DFT results

## chalcopyrite zinc silicon diphosphide (I-42d)
r2SCANh results
electronic permittivity: 8.93
lowest optical vibration at Γ: 110 cm⁻¹
highest vibration at Γ, with the longitudinal shift: 521 cm⁻¹
measured: electronic permittivity 9.68 (along c, 300 K, infrared reflectivity)

## Ti3SnO8 (P2)
r2SCAN results
electronic permittivity: 5.88
lowest optical vibration at Γ: 135 cm⁻¹
highest vibration at Γ, with the longitudinal shift: 827 cm⁻¹
mean frequency of the polar vibrations: 200 cm⁻¹

## Cu2Sn (P63/mmc)
vdW-DF3-opt2 results
density: 8.53 g/cm³
energy above competing phases: 182 meV/atom
states at Fermi level: 0.33 per eV per atom

## Ta2Te3 (C2/m)
vdW-DF-cx results
magnetic moment: 0.00 μB per atom

## BiIn2GaS6 (P2_1/m)
r2SCAN+rVV10 results
formation energy: -0.72 eV per atom

## Lu2TiO5 (Ama2), temperature: 300, mass of: Lu, mass: 27.0
Boltzmann equation in the hybrid HSE06, with Lu's mass set to 27 results
share of the lattice thermal conductivity that is tunnelling between modes at 300 K by the Boltzmann equation in HSE06, with one element's mass changed: 12.02 %
share of the heat-carrying phonons' scattering that is by four-phonon collisions at 300 K by the Boltzmann equation in HSE06, with one element's mass changed: 10.6 %
free path beyond which half of the heat is carried at 300 K by the Boltzmann equation in HSE06, with one element's mass changed: 46.6 nm
lattice thermal conductivity along a at 300 K by the Boltzmann equation in HSE06, with one element's mass changed: 8.00 W/(m K)
lattice thermal conductivity along b at 300 K by the Boltzmann equation in HSE06, with one element's mass changed: 5.69 W/(m K)
lattice thermal conductivity along c at 300 K by the Boltzmann equation in HSE06, with one element's mass changed: 5.43 W/(m K)

## Sc2Pt4GaGe (Amm2)
r2SCAN results
redness a* less yellowness b*: -3.9

## Na2TiNbSi2O8(PO4) (Cc)
PBE0 results
calculated least direct gap: 5.49 eV
calculated band gap with spin-orbit coupling: 5.42 eV
density: 3.16 g/cm³
energy above competing phases: 32 meV/atom

## Zr2PbSi3 (Pmmn)
r2SCAN results
bulk modulus: 106 GPa

## Mg3MnTe4 (P-4m2)
r2SCAN results
free path beyond which half of the heat is carried at 300 K by the Boltzmann equation in r2SCAN: 176.9 nm
share of the heat-carrying phonons' scattering that is by four-phonon collisions at 300 K by the Boltzmann equation in r2SCAN: 19.3 %

## C6ON4 (P2_1/c)
G0W0 from r2SCAN results
calculated least direct gap by G0W0, before the exciton: 8.46 eV

## calcium indium oxide (CaIn2O4) (Fd-3m)
r2SCAN+U results
shear modulus: 41 GPa
Young's modulus: 112 GPa

## wurtz-stannite Cu2HgSiSe4
r2SCAN results
bulk modulus: 66 GPa

## Cu2CdSiTeSe3 (Cm)
r2SCAN results
electronic permittivity by r2SCAN: 9.11

## Y6In2O (Fm-3m)
r2SCAN+rVV10, from the optical spectrum results
plasma energy of the free electrons: 2.34 eV

## (032) CaBiTaO5 surface (Pbca)
r2SCAN results
surface energy: 0.85 J/m²

## ScSb3S6 (R-3)
HSE06 results
remark: with a gap too narrow to bar tunnelling
drain-induced barrier lowering of the n-type transistor: 192 mV/V
subthreshold swing of the n-type transistor: 89 mV per decade

## SrCa3Ni (P-1)
Meep, on r2SCAN results
wire-grid extinction ratio at 365 nm: 9.1 dB
wire-grid transmittance at 365 nm: 51 %

## scheelite zirconium orthogermanate
r2SCAN, without spin-orbit coupling, over all directions results
electron effective mass: 1.22 electron masses

## (-111) Bi14MoO24 surface (P1)
r2SCAN results
surface energy: 0.25 J/m²

## Y3Co3Ga8 (Immm)
r2SCAN, from the optical spectrum results
plasma energy of the free electrons: 2.53 eV

## bilayer Ruddlesden-Popper Sr3Mo2O7
r2SCAN results
shear modulus: 75 GPa
Young's modulus: 195 GPa

## CuGa3As2Se2 (P-4m2)
Boltzmann equation in r2SCAN results
share of the lattice thermal conductivity that is tunnelling between modes at 300 K by the Boltzmann equation in r2SCAN: 0.95 %
ratio of the best direction's lattice thermal conductivity to the worst's at 300 K by the Boltzmann equation in r2SCAN: 1.69
lattice thermal conductivity in its worst direction at 300 K by the Boltzmann equation in r2SCAN: 7.34 W/(m K)
mean width of the phonons, as a share of their frequency, at 300 K by the Boltzmann equation in r2SCAN: 1.24 %
mean lattice thermal conductivity in r2SCAN at 300 K: 10.69 W/(m K)

## niobium iron antimonide half-Heusler
r2SCAN results
lattice thermal conductivity along a at 300 K by the Boltzmann equation in r2SCAN: 30.56 W/(m K)
lattice thermal conductivity along b at 300 K by the Boltzmann equation in r2SCAN: 30.56 W/(m K)
lattice thermal conductivity along c at 300 K by the Boltzmann equation in r2SCAN: 30.56 W/(m K)
free path beyond which half of the heat is carried at 300 K by the Boltzmann equation in r2SCAN: 53.6 nm
mean lattice thermal conductivity with one isotope of each element at 300 K by the Boltzmann equation in r2SCAN: 30.86 W/(m K)
share of the heat-carrying phonons' scattering that is by four-phonon collisions at 300 K by the Boltzmann equation in r2SCAN: 3.0 %
measured: thermal conductivity 17 W/(m K) (polycrystal, 295 K)

## (301) RbSr2BiO5 surface (P2_1/c)
r2SCAN+rVV10 results
ionization energy: 4.53 eV

## CuHg2GaS4 (Cm), (010) surface
r2SCAN results
ionization energy: 5.13 eV

## Al5As3Se3 (Pmm2)
r2SCANh, of the electrons alone, at long wavelengths results
birefringence: 0.026
refractive index: 2.528

## double perovskite barium magnesium tungstate (Fm-3m)
r2SCAN results
density: 7.21 g/cm³
energy above competing phases: -54 meV/atom
cohesive energy: 6.08 eV/atom

## ullmannite-type BiIrS
HSE06 results
calculated least direct gap: 1.76 eV

## Ca2Pd2Ge (Fdd2)
PBEsol results
resistivity at 300 K of a square wire 8 nm wide: 63.6 μΩ cm

## PbZrO4 (I4_1/a)
r2SCAN results
density: 8.23 g/cm³
energy above competing phases: 46 meV/atom
cohesive energy: 5.59 eV/atom

## InAlO3 (P6_3/mmc)
r2SCAN, quasi-harmonic to first order results
thermal expansion along c at 300 K by r2SCAN: 2.5 10⁻⁶/K